Computed values

- ZrRh2Cu [P4/mmm, tetragonal]: PBEsol (remark: without LO-TO splitting) top optical phonon 225 cm⁻¹
- Ti2Pt2GeSn [R3m]: PBEsol (remark: without LO-TO splitting) top optical phonon 291 cm⁻¹
- Na2SiS3 [Cmc2_1, orthorhombic]: r²SCAN (remark: without LO-TO splitting) top optical phonon 580 cm⁻¹
- Cl [P21/c]: rVV10 (remark: without LO-TO splitting) top optical phonon 421 cm⁻¹ [observed: Cl (Cmce): highest zone-centre phonon = 540 cm⁻¹ (15 K, Raman spectroscopy)]
- TaVSn [Imma, orthorhombic]: MACE-MPA-0 (machine-learned potential) (remark: without LO-TO splitting) top optical phonon 317 cm⁻¹
- LaYPd2Ga2 [P-3m1, trigonal]: PBEsol (remark: without LO-TO splitting) top optical phonon 202 cm⁻¹
- InAl3N3As [R3m, rhombohedral], ε_biax = +0.75% in the (0001) plane: PBEsol (remark: doubtful: the k-mesh, or the interpolation on it, may be too coarse; without LO-TO splitting) top optical phonon 717 cm⁻¹
- Mo3Cu [P2/m, monoclinic], same cell size and shape as Mo3Ag: HSE12s (remark: without LO-TO splitting) top optical phonon 213 cm⁻¹
- Cu3AlS4 [I-42m]: HSE06 (remark: without LO-TO splitting) top optical phonon 426 cm⁻¹
- Rb2YGaBr6 [R-3], on the lattice of Rb2ScGaBr6: HSE06 (remark: without LO-TO splitting) top optical phonon 190 cm⁻¹
- Sc2Hf3N4 [P-3m1, trigonal]: PBEsol (remark: without LO-TO splitting) top optical phonon 580 cm⁻¹
- KAu2PSe4 [I222, orthorhombic], under 4.5 GPa: PBEsol (remark: without LO-TO splitting) top optical phonon 413 cm⁻¹
- Co2HfSi2 [I4/mmm]: r²SCAN (remark: without LO-TO splitting) top optical phonon 536 cm⁻¹
- BeZnSe2 [Pmn2_1, orthorhombic]: r²SCAN (remark: without LO-TO splitting) top optical phonon 535 cm⁻¹
- BaO2 [Cmcm]: PBEsol (remark: without LO-TO splitting) top optical phonon 892 cm⁻¹ [observed: BaO2 (I4/mmm): highest zone-centre phonon = 843 cm⁻¹ (powder, Raman)]
- NaLi2AgI4 [I-42m, tetragonal], -4.5% strain along [110], no Poisson relaxation: r²SCAN (remark: without LO-TO splitting) top optical phonon 301 cm⁻¹